{"compound": "hexagonal In₃P₂As", "space_group": "P6₃mc, No. 186", "method": "DFT-HSE06", "ΔE_f [eV atom⁻¹]": -0.33}
{"compound": "tetragonal Ru₃WTi₄ (110) surface", "space_group": "P4/mmm, No. 123", "system": "8.6 Å film", "method": "DFT-HSE06", "remark": "doubtful: it includes the strain energy of another functional's geometry", "surface energy [J m⁻²]": 3.04}
{"compound": "hexagonal CuSrP", "space_group": "P-6m2, No. 187", "system": "Heᵢ⁰ defect, 24-atom cell, from the pure elements", "method": "DFT-PBEsol", "energy of formation [eV]": 0.97}
{"compound": "β-indium(II) selenide", "space_group": "P6₃/mmc, No. 194", "system": "Ta_Se defect, 1 in 16", "method": "r2SCAN+rVV10", "a-axis lattice constant [Å]": 4.064, "unit cell dimension c [Å]": 16.07, "average nearest-neighbor distance at the 3-coordinate dopant site [Å]": 2.579, "volumetric strain based on volume per atom [%]": -3.230}
{"compound": "tetragonal Pd₄Pt (110) surface", "space_group": "I4/m, No. 87", "system": "13.0 Å film", "method": "HSE12s", "WF [eV]": 4.90}
{"compound": "Ca2PtAu", "space_group": "P4/mmm", "system": "(110) surface, 5.0 Å film", "method": "DFT-r2SCAN", "⟨d_NN⟩ [Å]": 2.860, "film thickness (nucleus to nucleus) [Å]": 2.709, "shortest interatomic distance d_min [Å]": 2.827}
{"compound": "alpha-nickel(II) molybdate", "system": "Nb_Mo defect (site 1 of 2), 1 in 4", "method": "r2SCAN+rVV10", "ΔE_sub [eV]": -0.90}
{"compound": "tetragonal ZnSr₂Ba (110) surface", "space_group": "P4/mmm, No. 123", "system": "11.2 Å film", "method": "optB88-vdW", "remark": "doubtful: it includes the strain energy of another functional's geometry", "surface energy [J m⁻²]": 0.66}
{"compound": "orthorhombic HfP₂S₆", "space_group": "Fdd2, No. 43", "system": "As_P defect, 1 in 8", "method": "MS0", "calculated widest band gap in the vicinity of the Fermi level [eV]": 2.600, "calculated energy of the lowest unoccupied state relative to the highest occupied state [eV]": 2.600}
{"compound": "Mg3Gd", "space_group": "Fm-3m", "system": "Y substituting for Gd, 1 in 8", "method": "MS0", "remark": "not the ground state; doubtful: it includes the strain energy of another functional's geometry", "ΔE_sub [eV]": -0.33}
{"compound": "trigonal SrH₂S₂", "space_group": "P-3m1, No. 164", "system": "sheet, 2 layers", "method": "HSEsol", "E_vac − E_CBM [eV]": 1.17}
{"compound": "monoclinic Hf₂Y₄As₅P", "space_group": "Cm, No. 8", "method": "BEEF-vdW", "ΔE_f [eV atom⁻¹]": -1.35}
{"compound": "post-perovskite magnesium metagermanate", "system": "Nb_Mg defect, 1 in 6", "method": "DD-r2SCANH", "remark": "doubtful: the moment doesn't fit the electron count, so bands are partly filled on this k-mesh", "calculated widest band gap in the vicinity of the Fermi level [eV]": 3.179, "calculated energy of the lowest unoccupied state relative to the highest occupied state [eV]": 0.000, "net spin magnetisation per cell [μ_B]": 1.498, "highest spin magnetic moment among all atomic sites [μ_B]": 1.483, "measured": "undoped MgGeO3 (Pbca): optical gap 5.68 eV (polycrystal, 295 K, diffuse reflectance)"}
{"compound": "orthorhombic FeRbS₂", "space_group": "Immm, No. 71", "system": "Ni_Fe defect, 1 in 8", "method": "MS0", "net spin magnetisation per cell [μ_B]": 2.002, "highest spin magnetic moment among all atomic sites [μ_B]": 3.324}
{"compound": "rhombohedral CoSrGe₂ (11-20) surface", "space_group": "R-3m, No. 166", "system": "4.0 Å film", "method": "PBEsol+DMFT", "largest persistent d-electron local moment in the paramagnet [μ_B]": 0.646, "largest instantaneous d-shell magnetic moment [μ_B]": 1.456, "quasiparticle mass renormalization": 1.880}
{"compound": "tetragonal NiRb₂Br₄Cl₂ (101) surface", "space_group": "I4/mmm, No. 139", "system": "5.8 Å film", "method": "DFT-HSE06", "remark": "doubtful: this k-mesh is coarse for a metal", "E_vac − E_CBM [eV]": 5.40}
{"compound": "HfTiS2Se2", "system": "sheet", "method": "GAM", "remark": "doubtful", "E_vac − E_CBM [eV]": 5.40}
{"compound": "orthorhombic Zr₃Mg (100) surface", "space_group": "Pmmn, No. 59", "system": "10.3 Å film", "method": "DFT (LDA)", "surface energy [J m⁻²]": 1.60}
{"compound": "rhombohedral CuNi₃Co₃", "space_group": "R3m, No. 160", "method": "EAM (force field)", "bulk elastic modulus [GPa]": 169}
{"compound": "Ti2Pt9In", "space_group": "P4/mmm", "system": "neutral Pt vacancy (site 2 of 4), 24-atom cell, from the pure elements", "method": "DFT-PBEsol", "energy of formation [eV]": 2.22}
{"compound": "Zr5Ti4Ir4", "space_group": "I4/m", "system": "(110) surface, 22.4 Å film", "method": "DFT-HSE06", "calculated band-gap energy [eV]": 0.00}
{"compound": "Ta5NbN3", "space_group": "R3", "system": "neutral Nb vacancy, 36-atom cell", "method": "HSE12s", "N(E) within ~0.4 eV of E_F [states/eV per atom]": 0.337}
{"compound": "tetragonal InIr₂Nb₂ (101) surface", "space_group": "P4/mbm, No. 127", "system": "9.6 Å film", "method": "r2SCAN+D3(BJ)-ATM", "N(E) within ~0.2 eV of E_F [states/eV per atom]": 0.664}
{"compound": "SrPdZnGe2", "space_group": "I-4m2", "method": "MACE-MPA-0 (machine-learned potential)", "average volume per atom [Å^3/atom]": 20.2}
{"compound": "tetragonal BiZrHf (110) surface", "space_group": "I4mm, No. 107", "system": "10.6 Å film", "method": "HLE17", "WF [eV]": 4.31}
{"compound": "cubic RhV₇", "space_group": "Im-3m, No. 229", "system": "Ir_Rh defect, 1 in 4", "method": "DFT-HSE06", "N(E) within ~0.4 eV of E_F [states/eV per atom]": 0.938}
{"compound": "monoclinic SnSbTe₃", "space_group": "P2₁/m, No. 11", "system": "P_Sb defect, 1 in 8", "method": "DFT (LDA)", "remark": "doubtful: it includes the strain energy of another functional's geometry", "ΔE_sub [eV]": 0.74}
{"compound": "cubic GaFeMnCr", "space_group": "F-43m, No. 216", "system": "Hᵢ⁰ defect, 32-atom cell", "method": "DFT-HSE06", "N(E) within ~0.4 eV of E_F [states/eV per atom]": 0.350}
{"compound": "tetragonal Ga₄Ir₅Ru", "space_group": "P4/mmm, No. 123", "method": "r2SCAN+SOC", "N(E) within ~0.2 eV of E_F [states/eV per atom]": 0.475}
{"compound": "Ir₃W", "system": "(100) film, about 9 Å thick ({0001} on the underlying hexagonal axes)", "method": "DFT-PBEsol", "WF [eV]": 5.41}
{"compound": "anti-CdI2-type dititanium monoxide", "system": "Au_Ti defect, 25% Au", "method": "r2SCAN+D3(BJ)-ATM", "N(E) within ~0.4 eV of E_F [states/eV per atom]": 0.591}
{"compound": "SrAgCuGe2", "space_group": "I-4m2", "method": "DFT-r2SCAN", "a-axis lattice constant [Å]": 4.376, "unit cell dimension c [Å]": 10.46}